Calculated properties

| Crystal | Symmetry | Case | Functional | Remark | Result | expt. |
|---|---|---|---|---|---|---|
| Mg3Sb2P4 | P-43m | - | MACE-MPA-0 (machine-learned potential) | - | K_0 48 GPa | - |
| Ge3Si3N8 | R3 | lattice parameters set to Zr3Si3N8 values | DFT-PBEsol | - | theoretical direct band gap 0.621 eV | - |
| Cu2GaAlO4 | P-3m1 | under biaxial strain of +1% in the (0001) plane | DFT-PBEsol | doubtful | orientationally averaged effective hole mass (harmonic average) 3.711 m₀ | - |
| ZrPb4Ge5 | I-4 | - | DFT (LDA) | doubtful: the gap is so narrow that the bands may be inverted | conduction-band effective mass 0.45 m₀ | - |
| ZrVCN | P4/mmm | - | MACE-MPA-0 (machine-learned potential) | - | formation energy -1.00 eV/atom | - |
| Ni3Cu3In2 | R3m | pressurized to 3 GPa | DFT-PBEsol | - | atomic volume 12.8 Å³/atom | - |
| TaNiAl2 | I4/mmm | pressurized to 6 GPa | DFT-PBE | - | D(E) averaged from about 0.2 eV below to about 0.2 eV above E_F 0.761 states/eV per atom; average Fermi velocity 2.805 10⁵ m/s | - |
| Mo3ReS6Se2 | P3m1 | - | vdW-DF | - | D(E) averaged from about 0.4 eV below to about 0.4 eV above E_F 0.252 states/eV per atom | - |
| ScInAlN3 | P3m1 | under biaxial strain of -1% in the (0001) plane | GW (G0W0 from PBE) | - | theoretical bandgap energy 2.79 eV | - |
| KNaTa2S6 | P4/mmm | pressurized to 8 GPa | DFT (LDA) | doubtful | D(E) averaged from about 0.2 eV below to about 0.2 eV above E_F 0.293 states/eV per atom | - |
| Cd4HgS5 | P3m1 | +1.6% axial strain along [0001] at fixed cross-section | DFT-PBEsol | - | conduction-band effective mass 0.08 m₀ | - |
| B20 CoSi | P2_13 | - | DFT-PBEsol | - | atomic volume 10.5 Å³/atom | - |
| NiCu | Cmmm | - | WC | - | atomic volume 10.8 Å³/atom | - |
| Cu6AlSn | Pmm2 | - | optB88-vdW | - | D(E) averaged from about 0.2 eV below to about 0.2 eV above E_F 0.294 states/eV per atom | - |
| LiZrZn2 | Fm-3m | at 2 GPa | DFT (r2SCAN) | - | atomic volume 16.0 Å³/atom | - |
| TiSi2O6 | C2 | +1% [010] uniaxial strain | B3LYP | - | theoretical direct band gap 6.451 eV | - |
| Sc2InN3 | Immm | +6.75% [100]/[010] shear strain | hybrid DFT (HSE06) | - | theoretical direct band gap 2.798 eV | - |
| Fe5Co4Pt | P4/mmm | - | DFT-PBE | - | ρ 9.834 g/cm3; mean distance to the closest neighbouring atom 2.476 Å; lattice parameter a 2.797 Å; c 15.33 Å; ⟨d_NN⟩ (Pt site, 8-fold coordination) 2.692 Å | - |
| Mo2Ti2CN3 | P3m1 | - | DFT-PBE | - | magnetization M 0.15 μ_B/atom | - |
| Hg6S5Se | P-4m2 | - | Stillinger-Weber (force field) | without LO-TO splitting | ω_max(Γ) 347 cm-1 | - |
| Sr2Co2VF12 | P-1 | - | PBE+U | - | magnetization M 0.29 μ_B/atom | - |
| InSb-I | - | +1% [001] uniaxial strain | optB88-vdW | - | atomic volume 37.0 Å³/atom | unstrained InSb (F-43m): volume = 33.98 Å³/atom (diffraction) |
| Ti2NbVSi4 | Pmm2 | - | MS2 | - | D(E) averaged from about 0.2 eV below to about 0.2 eV above E_F 0.567 states/eV per atom | - |
| CaSc2ZrO6 | R32 | - | DFT-PBEsol | - | formation energy -3.35 eV/atom | - |